Computed values

wz-BeO with a cation-site Mg concentration of 25%, zero external stress, random alloy modelled by one Be$_{36}$Mg$_{12}$O$_{48}$ SQS
functional: LDA
remark: not checked against measurements
cell length a: 2.820 Å
lattice parameter c: 4.469 Å

CsCl-type CuY
functional: GGA-PBEsol
cell length a: 3.425 Å
observed: a = 3.477 Å (CsCl type)

TiO$_{2}$ in the rutile structure with Al on 2 of the Ti sites and 1 O site left vacant in 8 formula units, (110) film, biaxial strain ε = -1%, minimum-energy configuration among those sampled, Cm space group, ideal rutile coordinates with a ≤ b
functional: LDA
remark: not checked against measurements
a-axis length: 4.498 Å
lattice parameter b: 4.498 Å
c: 2.898 Å
V/f.u.: 29.29 Å³
largest cell-angle deviation Δθ$_{max}$ from 90°: 2.7 deg

perovskite-phase SrHfO$_{3}$ with Nb occupying 1 of the Hf sites and N occupying 1 of the O sites in 8 formula units, lowest-energy configuration found, zero stress, space group P1, pseudocubic axes with a ≤ b ≤ c
functional: r2SCAN+rVV10
remark: not checked against measurements
a-axis length: 4.058 Å
lattice parameter b: 4.063 Å
c: 4.093 Å
V/f.u.: 67.48 Å³
mean interoctahedral B–X–B bond angle: 158.2 deg
largest cell-angle deviation Δθ$_{max}$ from 90°: 0.1 deg

zinc blende Al0.75Sc0.25N with Y on 12.5% of the cation sites, stress-free, one quasi-random Al30Sc12Y6N48 cell
functional: r2SCAN+rVV10
remark: not checked against measurements
cell length a: 4.595 Å

polar Pca2₁ phase of ZrO$_{2}$ with 3.12 cat.% Ca and compensating vacancies on 1.56% of O sites, (001) film, biaxial strain ε = +1%, one quasi-random cation arrangement in a Zr$_{31}$CaO$_{63}$ cell
functional: r2SCAN+rVV10
remark: not checked against measurements
cell length a: 5.326 Å
lattice constant b: 5.115 Å
lattice parameter c: 5.071 Å

wz-GaN with a cation-site Gd concentration of 16.7%, (0001) film, biaxial strain ε = -2%, one quasi-random cation arrangement in a Ga$_{40}$Gd$_{8}$N$_{48}$ cell
functional: GGA-PBEsol
remark: not checked against measurements
cell length a: 3.227 Å
lattice parameter c: 5.354 Å

Si/Ce co-substituted Pca2₁ ZrO$_{2}$ (Si on 6.25% of cation sites, Ce on 6.25% of cation sites), zero external stress, random alloy modelled by one Zr$_{28}$Si$_{2}$Ce$_{2}$O$_{64}$ SQS
functional: LDA
remark: not checked against measurements
cell length a: 5.221 Å
lattice constant b: 5.021 Å
lattice parameter c: 5.032 Å

Sn$_{3}$PdSr (space group I4mm, #107)
functional: r²SCAN
cell length a: 4.832 Å
c: 11.284 Å
observed: a = 4.79, c = 11.23 Å (diffraction)

LiLaBi2 (space group P4/nmm)
functional: r²SCAN
remark: without dispersion, so weakly bound layers or chains may lie too far apart
cell length a: 4.526 Å
c: 11.223 Å

polar Pca2₁ phase of HfO$_{2}$ with 12.5 cat.% Eu and compensating vacancies on 3.12% of O sites, zero external stress, random alloy modelled by one Hf$_{28}$Eu$_{4}$O$_{62}$ SQS
functional: r2SCAN+rVV10
remark: not checked against measurements
cell length a: 5.260 Å
lattice constant b: 5.068 Å
lattice parameter c: 5.123 Å

Pd$_{5}$MgP (space group P4/mmm, #123)
functional: r²SCAN
cell length a: 3.907 Å
c: 6.908 Å

wurtzite Al0.75Sc0.25N with Mg on 2.08% of the cation sites and O on 2.08% of the anion sites, stress-free, one quasi-random Al35Sc12MgN47O cell
functional: LDA
remark: not checked against measurements
cell length a: 3.204 Å
lattice parameter c: 4.949 Å

InCa (space group I4/mmm, #139)
functional: r²SCAN
cell length a: 7.340 Å
c: 8.387 Å

vacancy-compensated Sn-doped zinc-blende Zn$_{0.67}$Mg$_{0.33}$O (Sn on 2.08% and vacancies on 2.08% of cation sites), zero external stress, random alloy modelled by one Zn$_{30}$Mg$_{16}$SnO$_{48}$ SQS
functional: LDA
remark: not checked against measurements
cell length a: 4.510 Å

anatase TiO2 with 1 Al for Ti and 1 F for O in 8 formula units, lowest arrangement found, stress-free, space group Cm, the ideal anatase cell's axes a ≤ b
functional: GGA-PBEsol
remark: not checked against measurements
a-axis length: 3.756 Å
lattice parameter b: 3.762 Å
c: 9.522 Å
V/f.u.: 33.63 Å³
largest cell-angle deviation Δθ$_{max}$ from 90°: 0.1 deg

rutile TiO2 with 1 Be for Ti and 2 interstitial H in 8 formula units, lowest arrangement found, stress-free, space group P1, the ideal rutile cell's axes a ≤ b
functional: r2SCAN+rVV10
remark: not checked against measurements; the rutile cell is partly reconstructed
a-axis length: 4.580 Å
lattice parameter b: 4.703 Å
c: 2.931 Å
V/f.u.: 31.56 Å³
largest cell-angle deviation Δθ$_{max}$ from 90°: 0.6 deg

wurtzite GaN with 16.7% Sc on the cation sublattice, the Sc atoms occupying only every other basal plane, Ga$_{40}$Sc$_{8}$N$_{48}$ supercell, zero stress
functional: HSE
cell length a: 3.241 Å
lattice parameter c: 5.208 Å

YZnGe (space group P63/mmc)
functional: r²SCAN
cell length a: 4.189 Å
c: 15.892 Å

Mg-Si co-doped wurtzite AlN with 16.7% Mg and 16.7% Si on the cation sites, (0001) film, biaxial strain ε = -2%, one quasi-random cation arrangement in an Al$_{32}$Mg$_{8}$Si$_{8}$N$_{48}$ cell
functional: GGA-PBEsol
remark: not checked against measurements
cell length a: 3.063 Å
lattice parameter c: 5.056 Å

Si-doped rutile TiO$_{2}$ (1 Si replacing Ti in 8 formula units), fully strained epitaxial (110) film on MoO$_{2}$, monoclinic Cm phase, ideal rutile axes, a ≤ b
functional: r2SCAN+rVV10
remark: not checked against measurements; for one orientation of the dopants
a-axis length: 4.705 Å
lattice parameter b: 4.705 Å
c: 2.781 Å
V/f.u.: 30.73 Å³
largest cell-angle deviation Δθ$_{max}$ from 90°: 3.3 deg

wz-Al$_{0.75}$Sc$_{0.25}$N with Hf and compensating vacancies on 6.25% and 2.08% of the cation lattice sites, respectively, (0001) film, biaxial strain ε = +1%, one quasi-random cation arrangement in an Al$_{32}$Sc$_{12}$Hf$_{3}$N$_{48}$ cell
functional: r²SCAN
remark: not checked against measurements
cell length a: 3.309 Å
lattice parameter c: 4.884 Å

polar Pca2₁ phase of HfO$_{2}$ with 6.25 cat.% Ba and compensating vacancies on 3.12% of O sites, (001) film, biaxial strain ε = +2%, one quasi-random cation arrangement in a Hf$_{30}$Ba$_{2}$O$_{62}$ cell
functional: GGA-PBEsol
remark: not checked against measurements
cell length a: 5.379 Å
lattice constant b: 5.117 Å
lattice parameter c: 5.045 Å

face-centered cubic Li
functional: GGA-PBEsol
cell length a: 4.3227 Å
observed: a = 4.388 Å (γ, fcc, cold-worked, below -201 C)